DFT results

HSE gives ordered Zr0.5Ti1.5B (space group P-1, #2) (-1.5% biaxial strain in the (100) plane) a density of states N(E) averaged over approximately EF ± 0.4 eV of 0.424 states/eV per atom, an E_strain of 7.251 meV atom⁻¹ and an average in-plane stress (tensile positive) of -5.777 GPa. r²SCAN gives Nb4Ru3PtSi8 (space group I-42m, #121) (on the lattice of Nb4Ni3PtSi8) a density of states N(E) averaged over approximately EF ± 0.4 eV of 0.651 states/eV per atom. GGA-PBEsol predicts that Li4UO5 (space group I4/m, #87) (remark: without LO-TO splitting) has a top zone-centre optical mode of 705 cm^-1. M05 predicts that ScPbIO6 (space group P312, #149) has a calculated Eg^dir of 4.309 eV and a median optical transition energy of 10.26 eV. mBJ predicts that KCO2H (space group Cmcm, #63) (+2% biaxial strain in the (100) plane) has an average electron effective mass of 2.30 m_0. r²SCAN gives Ga (space group R-3m, #166) (-1.5% biaxial strain in the (0001) plane) a V/N of 21.1 Å³/atom. Experimentally, unstrained Ga (Cmcm) has a volume of 18.63 Å³/atom (220 K, diffraction). MACE-MPA-0 (machine-learned potential) gives Y3Ni2MnAl3 (space group P-62m) (-1.5% biaxial strain in the (0001) plane) an E_strain of 1.759 meV atom⁻¹ and an average in-plane stress (tensile positive) of -1.013 GPa. GGA-PBEsol predicts that Na2LiAsSe4 (space group I-4, #82) has a direction-averaged hole mass mh (harmonic mean) of 0.895 m_0 and a median optical transition energy of 4.473 eV.